Calculated properties

r²SCAN run on Ti5Pt2C4 in R-3m finished: bulk modulus B0 = 229 GPa
r²SCAN run on CaCu5-type ThNi5, (11-20) surface finished: E_vac − EF = 3.97 eV
r2SCAN+rVV10 run on NaLiGa2Ge2Se8 in P-4 finished: ΔEf = -0.70 eV atom⁻¹
HSE run on TlIn3Se4 in I422 finished: theoretical energy band gap = 0.62 eV
r²SCAN run on KBiTeO6 in P312 finished: volume = 16.7 Å³ per atom
HSE run on CrV3O9 in P63/mmc finished: theoretical lowest direct bandgap = 3.37 eV
r2SCAN+rVV10 run on Sm6Ge3Se14 in P3 (remark: 4f levels left out) finished: theoretical energy band gap = 1.29 eV
r2SCAN+rVV10 run on ScIrAl2 in Fm-3m finished: bulk modulus B0 = 158 GPa
r2SCAN+rVV10 run on Pt2Be in P-3m1 finished: bulk modulus B0 = 225 GPa
HSE run on Sb2SiO5 in Cmc21 finished: ΔEf = -1.86 eV atom⁻¹
r²SCAN run on HfZrCu2GeSi in I4mm finished: bulk modulus B0 = 149 GPa
G0W0@r2SCAN, before the exciton run on CaSnO3 in Pnma finished: theoretical Eg (G0W0, no excitonic correction) = 4.87 eV
r²SCAN run on rynersonite (CaTa2O6) finished: volume = 12.4 Å³ per atom [lab value: volume = 12.41 Å³/atom (diffraction)]
GGA-PBEsol run on TaNiP in Pnma, (012) surface, no spin finished: E_vac − EF = 4.40 eV
r²SCAN run on Mg24Pt16Zn9 in R3m finished: ΔEf = -0.69 eV atom⁻¹
HSE run on Mg2Sc2Ti2O9 in P-3c1 finished: theoretical energy band gap = 5.58 eV
r²SCAN run on ScCo2Si in Fm-3m, Cu as a dilute alloying solute finished: E_sol(Cu) = 0.61 eV, enthalpy of solution of Cu at saturation = 0.70 eV, relaxation volume of the Cu solute = 0.1 Å^3, change in heat of solution ΔH_sol on going from the elemental reference to saturation = 0.09 eV
r²SCAN run on CaNi4In in F-43m finished: volume = 14.2 Å³ per atom
r2SCANh run on TiGe7Si8S32 in P-4 finished: volume = 23.3 Å³ per atom
r2SCAN+U run on Ni2TiSi2O8 in Pc finished: net spin moment = 0.00 μB/atom
r2SCAN+U run on Mn3Si2O(PO4)6 in P-31c finished: shear modulus μ = 59 GPa, elastic modulus (E) = 139 GPa
r²SCAN run on La4GeSe3 in I4/mmm finished: volume = 29.2 Å³ per atom
HSE run on K3YH6 in P21/c finished: theoretical energy band gap = 4.01 eV
r2SCAN+rVV10 run on Sn2GeO6 in P42/mnm, (101) surface finished: surface energy per unit area = 1.65 J/m^2
r²SCAN run on Li2YPd2 in P4/mmm finished: net spin moment = 0.00 μB/atom
r²SCAN run on Ti4W8Au3 in I4/mmm finished: shear modulus μ = 102 GPa, elastic modulus (E) = 267 GPa
r²SCAN run on A15 Nb3Ge in Pm-3n, neutral Nb vacancy finished: net moment change per monovacancy (ΔM_vac) = 0.00 Bohr magnetons
G0W0@r2SCAN (with r2SCAN's spin-orbit coupling added) run on Cs2HgCd2Te4 in Ibam finished: theoretical direct QP gap (G₀W₀+SOC) = 2.33 eV, theoretical difference between the direct and fundamental band gaps (G0W0+SOC) = 0.00 eV
r2SCAN+rVV10 run on Ac3Te2Se2 in I213 finished: ρ = 8.07 g/cm³, formation energy ΔEcp relative to the most competing phases = 46 meV atom⁻¹, atomization energy per atom = 5.19 eV atom⁻¹, density of states at the Fermi level = 0.87 per eV per atom
r²SCAN run on MgCuGa2 in Pnma, (111) surface (remark: perhaps lowered by a distortion) finished: surface energy per unit area = 0.83 J/m^2
the study of a defect (r2SCAN, against HSE06's band edges) run on 24R-SiC in R3m, Ne in an interstitial position finished: E_form (mid-gap Fermi level, growth conditions favoring the defect) = 6.35 eV, interstitial formation energy at mid-gap (elemental reference) = 6.35 eV
r2SCAN+rVV10 run on K3Ir9In3Sn8 in P3m1 finished: Wulff shape elongation = 1, particle flatness (Wulff model) = 3.71, surface area fraction of the dominant form on the equilibrium crystal shape = 67 %, weighted surface energy of the Wulff shape = 0.47 J/m^2, E_form (5 nm NP) = -0.004 eV atom⁻¹, sphericity Ψ of the equilibrium particle shape = 0.67